Calculated properties

PBEsol predicts that hexagonal Zr3RhPd2Al3 in P-62m (remark: without LO-TO splitting) has a highest optical phonon frequency at Γ of 314 cm-1.

GFN1-xTB (tight binding) predicts that rhombohedral Bi3AlSe6 in R3m (remark: without LO-TO splitting) has a highest optical phonon frequency at Γ of 277 cm-1.

r2SCAN gives scheelite SrWO4 in I41/a (+1.6% uniaxial strain along [110], other dimensions held) (remark: without LO-TO splitting) a highest optical phonon frequency at Γ of 929 cm-1. Experiment gives unstrained SrWO4 (I41/a) a highest zone-centre phonon of 921 cm⁻¹ (room-temperature Raman scattering).

r2SCAN gives Al2B in P-3m1 (remark: without LO-TO splitting) a highest optical phonon frequency at Γ of 1068 cm-1.

SevenNet-0 (machine-learned potential) predicts that trigonal MgAl2Ge2 in P-3m1 (remark: without LO-TO splitting) has a highest optical phonon frequency at Γ of 249 cm-1.

PET-OMat-S (machine-learned potential) gives rhombohedral MgCdHg3Te5 in R3m (remark: without LO-TO splitting) a highest optical phonon frequency at Γ of 245 cm-1.

PBEsol predicts that monoclinic SrPbLaTaO6 in Cm (remark: without LO-TO splitting) has a highest optical phonon frequency at Γ of 759 cm-1.

PET-OMAD-S (machine-learned potential) gives monoclinic Sc6Sn2SiTe3 in C2/m (at a pressure of 2 GPa) (remark: without LO-TO splitting) a highest optical phonon frequency at Γ of 327 cm-1.

PBEsol predicts that tetragonal ordered Ga0.5Al0.5N in P4/nmm (under +1.5% shear between [110] and [001]) (remark: without LO-TO splitting) has a highest optical phonon frequency at Γ of 714 cm-1.

PBEsol predicts that rhombohedral Si5C3 in R3m (+2% strain applied along the [0001] axis) (remark: without LO-TO splitting) has a highest optical phonon frequency at Γ of 847 cm-1.

PET-MAD-S 1.6 (machine-learned potential) gives monoclinic K2ThSnS4 in P2/m (same cell size and shape as Rb2ThSnS4) (remark: without LO-TO splitting) a highest optical phonon frequency at Γ of 287 cm-1.

PET-OMAD-S (machine-learned potential) predicts that hexagonal ScAgO2 in P63/mmc (at a pressure of 8 GPa) (remark: without LO-TO splitting) has a highest optical phonon frequency at Γ of 718 cm-1.

SevenNet-l3i5 (machine-learned potential) predicts that L10 NiFe in P4/mmm (+1% biaxial strain in the (110) plane) (remark: without LO-TO splitting) has a highest optical phonon frequency at Γ of 229 cm-1.

r2SCAN predicts that tetragonal LiCuSc2Se4 in I-42m (under +3.6% shear between [100] and [001]) (remark: without LO-TO splitting) has a highest optical phonon frequency at Γ of 318 cm-1.

PBEsol predicts that rhombohedral BaYB2O6 in R-3 (same cell size and shape as BaScB2O6) (remark: without LO-TO splitting) has a highest optical phonon frequency at Γ of 1284 cm-1.

PBEsol gives monoclinic mercuric molybdate in C2/c (+1.6% strain applied along the [100] axis) (remark: without LO-TO splitting) a highest optical phonon frequency at Γ of 905 cm-1.

MACE-MPA-0 (machine-learned potential) predicts that Sc2HfNbGe2 in P-4m2 (remark: without LO-TO splitting) has a highest optical phonon frequency at Γ of 196 cm-1.

LDA gives orthorhombic ScCoC2 in Amm2 (remark: without LO-TO splitting) a highest optical phonon frequency at Γ of 1387 cm-1.

SevenNet-0 (machine-learned potential) predicts that tetragonal Cr5Al4Si in P4/mmm (remark: without LO-TO splitting) has a highest optical phonon frequency at Γ of 377 cm-1.

PBEsol predicts that orthorhombic HfNb in Cmmm (remark: without LO-TO splitting) has a highest optical phonon frequency at Γ of 126 cm-1.

SG4 gives orthorhombic NbPt in Pmma (+1.6% [001] uniaxial strain, lateral dimensions fixed) (remark: without LO-TO splitting) a highest optical phonon frequency at Γ of 210 cm-1.

MACE-MPA-0 (machine-learned potential) gives rhombohedral NbTa2C2 in R-3m (remark: without LO-TO splitting) a highest optical phonon frequency at Γ of 633 cm-1.

PET-OMAD-S (machine-learned potential) predicts that TiIrZnCu in F-43m (remark: without LO-TO splitting) has a highest optical phonon frequency at Γ of 262 cm-1.

PBEsol gives trigonal LiHgSBr in P3m1 (remark: without LO-TO splitting) a highest optical phonon frequency at Γ of 331 cm-1.

r2SCAN gives tetragonal Li2PbGeS4 in I-42m (+1.2% strain applied along the [001] axis) (remark: without LO-TO splitting) a highest optical phonon frequency at Γ of 390 cm-1.

CHGNet 0.3.0 (machine-learned potential) gives CrB-type yttrium monosilicide in Cmcm (remark: without LO-TO splitting) a highest optical phonon frequency at Γ of 238 cm-1.

PBEsol gives monoclinic TiNbVN3 in Cm (remark: without LO-TO splitting) a highest optical phonon frequency at Γ of 661 cm-1.

r2SCAN predicts that tetragonal silver zinc phosphate in I-4 (biaxial ε∥ = -1.6%, (001) plane) (remark: without LO-TO splitting) has a highest optical phonon frequency at Γ of 1022 cm-1.

PBEsol gives rhombohedral Na2PbSnCl6 in R3 (-1% strain applied along the [0001] axis) (remark: without LO-TO splitting) a highest optical phonon frequency at Γ of 227 cm-1.

PET-OMat-S (machine-learned potential) gives HfMoC in Fmmm (remark: without LO-TO splitting) a highest optical phonon frequency at Γ of 515 cm-1.

HSE06 predicts that tetragonal PbSiN2 in I-42d (remark: without LO-TO splitting) has a highest optical phonon frequency at Γ of 983 cm-1.

HSE06 gives rhombohedral Nb2AuC in R-3m (biaxial ε∥ = +0.5%, (10-10) plane) (remark: without LO-TO splitting) a highest optical phonon frequency at Γ of 669 cm-1.